DFT results

At the PBEsol level, rutile-type silicon dioxide shows a calculated smallest direct gap of 5.378 eV. In experiments on SiO2 (P42/mnm), the optical gap is 8.75 eV (single crystal, 290 K, optical absorption threshold). According to LAK, ordered CdS0.5Se0.5 [#156] (biaxial ε_∥ = -1.5%, (0001) plane) has a calculated smallest direct gap of 1.583 eV. According to LDA, WTeO6 [R-3] (+3% biaxial strain in the (0001) plane) has a calculated smallest direct gap of 1.718 eV. According to PBEsol, Pb3ZrTi2O9 [Pmm2] (+2% biaxial strain in the (100) plane) has a calculated smallest direct gap of 2.258 eV. According to HSE06@PBE, AlBN2 [C2/m] (at 3 GPa) has a calculated smallest direct gap of 4.181 eV. At the PW91 level, lanthanum lutetium oxide [#156] shows a calculated smallest direct gap of 4.380 eV. Experimentally, LaLuO3 (perovskite, Pnma) has an optical gap of 5.6 eV. At the HSE06@PBE level, Ge2SSe [Pmn21] shows a calculated smallest direct gap of 1.689 eV. As measured, Ge2SSe (alloy, Pnma) has a smallest direct gap of 1.38 eV (polarised absorption and photoreflectance). According to PBEsol+D3(BJ), matlockite-type BaFI [#129] (+0.8% uniaxial deformation along [100]) has a calculated smallest direct gap of 3.769 eV. According to HSE06@PBE, GaBNP [P-6m2] (+2.4% biaxial strain in the (0001) plane) has a calculated smallest direct gap of 0.888 eV. At the HSE06 level, Pb3ZrSn2O9 [#99] shows a calculated smallest direct gap of 3.897 eV. According to r²SCAN+rVV10, ordered MoS0.5Se1.5 [#156] has a calculated smallest direct gap of 1.315 eV. At the HSE06@PBE level, ordered In0.4Ga0.4Al0.2N [#44] (biaxial ε_∥ = +2%, (001) plane) shows a calculated smallest direct gap of 1.956 eV. At the PBE0@PBE level, W2MoO9 [#65] (+2% uniaxial deformation along [100]) shows a calculated smallest direct gap of 3.056 eV. At the GW (G₀W₀@PBEsol) level, rocksalt calcia [#225] (biaxial ε_∥ = +1%, (001) plane) shows a calculated smallest direct gap of 6.082 eV. As measured, unstrained CaO (NaCl structure, Fm-3m) has a smallest direct gap of 6.88 eV (2 K, at X). According to PBEsol, ordered Na0.5Li0.5S [#156] (biaxial ε_∥ = +0.5%, (0001) plane) has a calculated smallest direct gap of 1.187 eV. At the PBE level, MgZn2O3 [#164] shows a calculated smallest direct gap of 1.956 eV. Experiment gives MgZn2O3 (alloy, P63mc) a band gap of 3.99 eV (film, optical transmission).